Simulation summary

orthorhombic LuFeO3(001) surface, 10.1 Å film; optPBE-vdW (remark: doubtful); work function 4.6 eV [experiment: LuFeO3 (hexagonal, P63cm): work function = 4.6 eV (film, (001) face, UPS)]
Ti4RuNi3 (P4/mmm, No. 123), Pt substitutional on Ni (site 2 of 3), 1 in 12; HSE06; substitution energy -1.3 eV